DFT results

PW91 predicts that Ga5AlAs6 (space group P3m1) has a directional harmonic mean hole mass ⟨1/mh*⟩⁻¹ of 0.104 m_0.

PBEsol gives MnTe (space group P6_3/mmc, no. 194) (+1% uniaxial strain along [11-20]) (remark: not the ground state) a ρ of 7.239 g/cm3 and a mean transverse normal strain of -0.283 %. Experiment gives unstrained MnTe (hexagonal, P63/mmc) a density of 6 g/cm³ (298 K).

GW (G0W0@PBE) gives cubic SnSrO3 (space group Pm-3m, no. 221) a calculated energy gap of 3.04 eV. When SnSrO3 (Pnma) is measured, the optical gap is 4.1 eV (roughly, an indirect gap, at an unstated temperature).

PBE gives WMoN2 (space group Pmm2) (-3% biaxial strain in the (100) plane) a calculated energy gap of 0.00 eV.

GW (G0W0@PBE) predicts that HfSSe (space group P-3m1, no. 164) has a calculated energy gap of 1.38 eV.

SevenNet-0 (machine-learned potential) gives TiSiO4 (space group P-421m) a bulk modulus of 244 GPa.

PBE gives NbSiC2 (space group P3m1) a cell volume per atom of 12.4 Å3/atom.

PBE gives open-framework Si (Si24) (at 2 GPa) a lattice parameter a of 3.821 Å, a b of 10.68 Å, a lattice parameter c of 12.62 Å, a ρ of 2.172 g/cm3, a mean distance to the closest neighbouring atom of 2.334 Å and a smallest first-neighbour distance of silicon of 2.331 Å. In experiments on Si (Cmcm), a = 3.818, b = 10.692, c = 12.637 Å (powder X-ray diffraction, on the paper's own axes). In experiments on Si (Si24, Cmcm) at ambient pressure, the density is 2.163 g/cm³.